1. Nb₂AgTe₄ (#156): HSE06 calculated energy gap 0.0 eV
2. MgSiCl6 (R-3): GW (G₀W₀@r2SCAN) calculated energy gap 5.9 eV
3. Pt₅Ag (#123), biaxial ε∥ = +1.6%, (100) plane: PBEsol calculated energy gap 0.0 eV
4. YTaN₂O (#154): HSE06 calculated energy gap 2.9 eV; vs experiment: YTaN2O (alloy, Pnma): band gap = 2.1 eV (diffuse reflectance)
5. C₈H₆Se₂ (#14): PBE0 calculated energy gap 3.8 eV
6. Hf₄WSe₅Te₅ (#156): r2SCAN-L calculated energy gap 0.0 eV
7. H₄PbPCl₃ (#146): PBEsol calculated energy gap 1.9 eV
8. Ag₂Al₂S₃Te (#5): PBE0 calculated energy gap 3.3 eV
9. FeNi₅ (#123): HSE06 calculated energy gap 0.0 eV
10. Zn₅HgSe₃Te₃ (#156): HSE06 calculated energy gap 1.3 eV
11. Rb₄CdZnSn₂ (#12): r2SCAN calculated energy gap 0.5 eV
12. ZrCrAs (#62): PBEsol+DMFT calculated energy gap 0.0 eV